At the r2SCAN level, TcReW2 (P42/mmc) shows an energy of formation of 0.07 eV/atom.
According to r²SCAN+rVV10, Ga2Te5 (digallium pentatelluride) (C2/m) has a bulk modulus of 21 GPa.
At the r²SCAN, at 300 K with vibrations level, PdHgCs2F6 (Fm-3m) shows a volume at 300 K with vibrations by r2SCAN of 18.28 Å³ per atom.
According to r²SCAN, with independent particles, ordered Zr0.8Ti0.2N (I4/m) has a film's extinction coefficient k at 365 nm of 0.66 and a film's refractive index n at 365 nm of 1.25.
At the HSE06+D3 level, AgCrP2S6 (silver chromium thiophosphate) (P-31c) (remark: relaxed again to a c axis 8% shorter than its try's) shows a highest vibration at Γ, without the longitudinal shift, in HSE06 of 602 cm⁻¹, a share of the strongest infrared line in the strength of all, in HSE06 of 58 %, a strength of the strongest infrared line in HSE06 of 1597 km/mol per formula unit, a strength per volume of all the infrared lines in HSE06 of 14.16 km/mol per Å³ and a frequency of the strongest infrared line in HSE06 of 588 cm⁻¹. Experiment gives AgCrP2S6 (P2/c) a highest zone-centre phonon of 656.8 cm⁻¹ (Raman scattering).
At the r2SCAN level, CuAg2AsS4 (Pc) shows a lattice thermal conductivity along a at 300 K by the Boltzmann equation in r2SCAN of 0.46 W/(m K), a lattice thermal conductivity along b at 300 K by the Boltzmann equation in r2SCAN of 0.38 W/(m K), a lattice thermal conductivity along c at 300 K by the Boltzmann equation in r2SCAN of 0.48 W/(m K), a free path beyond which half of the heat is carried at 300 K by the Boltzmann equation in r2SCAN of 11.8 nm, a mean lattice thermal conductivity with one isotope of each element at 300 K by the Boltzmann equation in r2SCAN of 0.44 W/(m K) and a share of the heat-carrying phonons' scattering that is by four-phonon collisions at 300 K by the Boltzmann equation in r2SCAN of 28.0 %.
At the r2SCAN level, AlSb (Pm-3n) (carriers: holes, per-atom: 0.05) (remark: the doped crystal may be unstable) shows a superconducting temperature with 0.05 holes per atom in r2SCAN of 3.9 K, a superconducting temperature by anisotropic theory with 0.05 holes per atom in r2SCAN of 4.5 K, an electron-phonon coupling λ with 0.05 holes per atom in r2SCAN of 0.69 and a logarithmic mean energy of the phonons that couple with 0.05 holes per atom in r2SCAN of 11.9 meV.
According to r²SCANh, ZnTiO3 (zinc metatitanate) (P21/c) has a calculated band gap of 4.16 eV. Measurements on ZnTiO3 (R-3) find a band gap of 3.06 eV.
According to PBEsol, La2Ba3Ge2Se4 (R-3m) has an energy of formation of -1.69 eV/atom.
According to a learned potential, at 300 K with vibrations, on a structure that the potential relaxed and DFT didn't, Os6Ba4O19 (I23) has a volume at 300 K with vibrations by a learned potential of 14.02 Å³ per atom.
At the optB86b-vdW level, Pt2Cu (P-3m1) shows a net moment of 0.00 μB/atom.
At the r²SCAN+rVV10 level, a (10-11) slab of MgTe (magnesium telluride) (P63/mmc) shows a surface energy of 0.60 J/m2.
At the r²SCAN+rVV10 level, Al4In5P9 (I-4m2) shows a bulk modulus of 80 GPa.
At the HSE06 level, InCeNSe2 (R-3m) shows a calculated least direct gap of 1.87 eV.
According to r2SCAN, SnFeW (F-43m) (temperature: 300) has a lattice thermal conductivity along c at 300 K by the Boltzmann equation in r2SCAN of 21.04 W/(m K).
According to r2SCAN, In2CdGeN4 (Cmc21) has a density of 6.81 g/cm³, an energy above competing phases of 35 meV/atom and a cohesive energy of 3.68 eV/atom.
According to G₀W₀@r²SCAN, with spin-orbit coupling where it matters, averaged at 300 K, over all directions, Ta5Bi3K8O24 (R3) has a mean electron mass by G0W0 of 0.74 mₑ.
According to r2SCAN, Lu2BaS4 (Pnma) has a calculated band gap of 2.03 eV.
According to r2SCAN, W4Nb3ZrMgLi3O24 (P2) has a net moment of 0.00 μB/atom.
At the HSE06 level, Cs2CdSnTe4 (C2/c) shows a net moment of 0.00 μB/atom.
At the r2SCAN level, SiB (P63/mmc) shows a depth of absorption at 30.4 nm by TDDFT of 133.4 nm, a depth of absorption at 58.4 nm by TDDFT of 17.6 nm, a reflectance at 30.4 nm by TDDFT of 0.57 % and a reflectance at 58.4 nm by TDDFT of 26.9 %.
At the r2SCAN level, Zn2CdRb2GeTe6 (111) (P212121) (remark: perhaps lowered by a distortion) shows a surface energy of 0.17 J/m2.
At the r²SCAN+rVV10 level, W2Na3O7 (P42/mnm) shows a density of 6.33 g/cm³, an energy above competing phases of 39 meV/atom, a cohesive energy of 5.65 eV/atom and a states at Fermi level of 0.22 per eV per atom.
At the r2SCAN level, HgCu2SiS4 (110) (I-4) shows a surface energy of 0.44 J/m2.
At the r2SCAN level, ThLaBaTe3 (P3m1) shows a net moment of 0.00 μB/atom.
At the an optimally tuned hybrid (PBE-based) level, AlGaGeSiAs2 (P3m1) shows a tuned share of exact exchange at short range of 25.5 % and a spread of the Wannier function that it's tuned on of 3.51 Å².
At the HSE06 level, NaCaN (Pnma) shows a calculated band gap of 1.91 eV.
According to r2SCAN, Bi3Al2GaInAs (Pmm2) has an energy of formation of -0.12 eV/atom.
At the DD-r²SCANH with spin-orbit coupling level, RbLi2I2Br (Imm2) shows an excess of the least direct gap over the band gap by DD-r2SCANH of 0.00 eV.
According to Boltzmann equation in r²SCAN+U, NaCuO2 (Pnnm) (temperature: 300) has a mean lattice thermal conductivity at 300 K by the Boltzmann equation in r2SCAN+U of 15.47 W/(m K), a lattice thermal conductivity in r2SCAN+U at 300 K in the worst direction of 4.83 W/(m K), a ratio of the lattice thermal conductivity in r2SCAN+U at 300 K in the best direction to that in the worst of 7.4, a mean width of the phonons, as a share of their frequency, in r2SCAN+U at 300 K of 2.3 % and a share of the lattice thermal conductivity that is tunnelling between modes at 300 K by the Boltzmann equation in r2SCAN+U of 1.51 %.
At the r²SCAN+rVV10 level, AlScMg12Li2O16 (R-3m) shows a shear modulus of 125 GPa and a Young's modulus of 299 GPa.
According to HSE06, ScLu3Si4O14 (P2) has a volume of 12.3 Å³/atom.